Simulation summary

Task: estimate the WC result for antifluorite Li2S (Fm-3m) (at 10 GPa).
Answer: calculated band-gap energy 3.03 eV

Q: What does HSE06@PBE give for Rb₃KH₄ (Pm3̄m, no. 221)?
A: The calculated band-gap energy is 3.54 eV.

Task: estimate the PBE result for face-centered cubic Hf.
Answer: calculated band-gap energy 0.00 eV
Experimentally, Hf (phase not stated) has a band gap of 0 eV (a metal, no gap).

Q: What does rSCAN give for hexagonal Na3Sb (P63/mmc) (-2% biaxial strain in the (0001) plane)?
A: The calculated band-gap energy is 0.89 eV.
Experimentally, Na3Sb (hexagonal, Na3As type, P63/mmc) has a band gap of 1.1 eV (n-type).

Task: estimate the PBEsol result for Na (C2/m, no. 12).
Answer: calculated band-gap energy 0.00 eV
Experimentally, Na (bcc, Im-3m) has a band gap of 0 eV (a metal, no gap).

Q: What does PW91+SOC give for ScGaN₂ (P3m1, no. 156)?
A: The calculated band-gap energy is 2.21 eV.

Task: estimate the r2SCAN result for PtCu3 (P-6m2).
Answer: calculated band-gap energy 0.00 eV
Experiment gives PtCu3 (disordered fcc (A1), Fm-3m) a band gap of 0 eV (metallic, no gap).

Q: What does MS2 give for Mo?
A: The calculated band-gap energy is 0.00 eV.
As measured, Mo (Im-3m) has a band gap of 0 eV (a metal, no gap).